Calculated properties

| Crystal | Symmetry | System | Functional | Remark | Result | measured |
|---|---|---|---|---|---|---|
| h-BN | P63/mmc | - | G0W0+BSE | - | EB of the lowest-lying direct exciton 0.852 eV; photon energy of the first optically allowed exciton resonance 5.771 eV; BSE refractive index at 589 nm 2.109 | exciton binding energy 130 meV (hexagonal), refractive index 1.952 (3-coordinated, at 589 nm, mean over crystal directions) |
| ScLuTe3 | Cmc21 | - | SOGGA11 | doubtful: it includes the strain energy of another functional's geometry | formation energy from the elements -1.4 eV per atom | - |
| SrPbF6 | Fm-3m | - | HSE06+BSE | - | EB of the lowest-lying direct exciton 3.347 eV; photon energy of the first optically allowed exciton resonance 3.396 eV; BSE refractive index at 589 nm 1.511 | - |
| SrLa2Se2F4 | I4/mmm | - | r2SCAN+D3(BJ) | - | computed minimum direct band gap 1.851 eV | - |
| TlInCd2F4Cl2 | I4mm | 2 GPa | r²SCAN | without LO-TO splitting | top zone-centre optical mode 436 cm-1 | - |
| PtS | P42/mmc | -1.5% biaxial strain in the (100) plane | MS-PBEl | - | volume per atom 18 Å^3/atom | unstrained PtS (P42/mmc): volume 18.36 Å³/atom (diffraction) |
| GaAlAsSb | Pmm2 | biaxially strained by -1% in the (001) plane | PBEsol | doubtful: the gap is so narrow that the bands may be crossed or inverted | computed minimum direct band gap 0.271 eV | - |
| Mg2Si2PAs3 | C2 | - | r²SCAN | - | volume per atom 23 Å^3/atom | - |
| Sc5SbP4 | Immm | - | r²SCAN | - | formation energy from the elements -1.5 eV per atom | - |
| GaAsS4 | I-4 | - | PBEsol | doubtful | hole effective mass mh* harmonically averaged over directions 0.849 m₀ | - |
| Rb2TlKH4 | Cmmm | keeping the CsRb2KH4 lattice | revPBE0 | without LO-TO splitting | top zone-centre optical mode 694 cm-1 | - |
| MnFe2Al3 | P4/mmm | - | PET-OMat-S (machine-learned potential) | - | lowest zone-center optical phonon frequency (negative if imaginary) 165.1 cm-1 | - |
| CuInSiTe4 | I-4 | - | HSE06 | - | formation energy from the elements -0.3 eV per atom | - |
| Y3C2 | R-3m | - | LDA | - | formation energy from the elements -0.3 eV per atom | - |
| PbHgS2 | P3m1 | - | PBEsol | - | formation energy from the elements -0.2 eV per atom | - |
| SrAl2S4 | I422 | +1.6% biaxial strain in the (110) plane, other dimensions held | r²SCAN | - | strain energy 4.200 meV atom⁻¹; half-trace of the in-plane stress tensor (compression negative) 1.711 GPa | - |
| LiTe2S | Cm | - | HISS | - | volume per atom 26 Å^3/atom | - |
| BiSe2S3F | P1 | - | PET-MAD-S 1.6+D3(BJ) (machine-learned potential) | - | lowest zone-center optical phonon frequency (negative if imaginary) 34.93 cm-1 | - |
| MnRh2 | C2/m | - | PBEsol | not the ground state | bulk modulus 212 GPa | - |
| MgBe3H4F4 | C2 | - | r2SCAN+D3(BJ)-ATM | doubtful: it includes the strain energy of another functional's geometry | formation energy from the elements -1.8 eV per atom | - |
| Ta2Ru | I4/mmm | - | PET-OMAD-S (machine-learned potential) | - | single-crystal elastic constant C44 98.61 GPa; Hill-averaged Poisson ratio 0.360; isotropic aggregate VP 4.538 km/s; polycrystalline transverse sound velocity 2.119 km/s; Debye characteristic temperature from elastic data 280.6 K | - |
| HfTiZr6Pd4 | I4mm | - | PBEsol | - | formation energy from the elements -0.5 eV per atom | - |
| Al2Si2TeS | P2/m | - | optPBE-vdW | - | hole effective mass mh* harmonically averaged over directions 0.435 m₀; G_VRH 14.39 GPa; Young's modulus (Voigt–Reuss–Hill average) 37.46 GPa; ω_max(Γ) of the simulation cell 480.5 cm-1; energy relative to the composition-weighted average of AlSiTe and AlSiS in their R-3m forms 1.043 meV atom⁻¹; Hill-averaged Poisson ratio 0.301 | - |
| BaCdAl2Si | Imm2 | - | PBEsol | - | electron-phonon resistivity at 300 K 36 μΩ cm | - |
| LaCo2GeP | I4mm | - | WC | - | electronic DOS in a window of about ±0.2 eV centered on the Fermi energy 0.621 states/eV per atom; spin polarization near the Fermi level 12.65 %; maximum local spin moment 0.684 μ_B | - |
| Ge6SiC | P3m1 | - | PBEsol+SOC | - | electronic DOS in a window of about ±0.2 eV centered on the Fermi energy 0.087 states/eV per atom | - |
| Zr2VC3 | Immm | - | PBEsol | - | bulk modulus 253 GPa | - |
| ZrGa2Ge | I4/mmm | - | rev-vdW-DF2 | - | formation energy from the elements -0.4 eV per atom | - |
| MgZn3Se2Te2 | Cm | - | GLLB-SC | - | effective mass of electrons 0.17 m₀ | - |
| SrMgLa2 | Pmm2 | - | LDA | - | formation energy from the elements 0.0 eV per atom | - |
| ScAgCd2 | Fm-3m | - | WC | - | electronic DOS in a window of about ±0.2 eV centered on the Fermi energy 0.454 states/eV per atom; mean carrier speed at the Fermi energy 5.686 10⁵ m/s | - |
| MgZn5Te6 | P3m1 | - | N12 | doubtful | orientationally averaged electronic relative permittivity εr,∞ 7.887; direction-averaged n(0) 2.808 | - |